w-BN in P63mc by RPBE → heat of formation -1.3 eV atom⁻¹ [observed: formation enthalpy -263.2 kJ/mol (powder, 298.15 K, fluorine bomb calorimetry)]
Hf1 O6 Si2 in C222 by HSE06@PBE → calculated Eg 6.6 eV